Simulation summary

With PET-OMat-S (machine-learned potential), we obtain for Pd2Ge2TeSe (space group #4) a lowest optical-branch frequency at the BZ center (negative for an imaginary mode) of 69.04 cm⁻¹.
With SCAN, we obtain for NbWMo (space group Cmme) (at 16 GPa) a DOS within ~0.2 eV of E_F of 0.450 states/eV per atom.
With r2SCAN+rVV10, we obtain for C11H12FIN4O3 (space group #1) (at 0.5 GPa) a hole conductivity effective mass (directional harmonic mean) of 2.195 m_e.
Calculations on CuLaF6 (space group #166) (on the lattice of AcCuF6) with TASK yield a magnetic moment per atom of 0.25 μB per atom.
With r2SCAN-L, we obtain for B7NP6 (space group #119) (-1.5% biaxial strain in the (001) plane) a hole conductivity effective mass (directional harmonic mean) of 0.309 m_e.
Calculations on ilmenite-type NbLiO3 (+0.75% uniaxial strain along [1-100]) with HSE06 yield a volume per atom of 11.2 A^3/atom. In experiments on unstrained NbLiO3 (R-3), the volume is 11.26 Å³/atom (diffraction).
With LDA, we obtain for CuSr2O2Cl2 (space group #139) a computed VBM–CBM gap of 0.00 eV. When it is measured, the optical gap is 2.0 eV (roughly, at the peak of the charge-transfer exciton, at an unstated temperature, from the optical absorption spectrum).
With HSE06+D3, we obtain for C2H5O3Re (space group P21/c) (at 1.5 GPa) a computed lowest direct bandgap of 5.027 eV.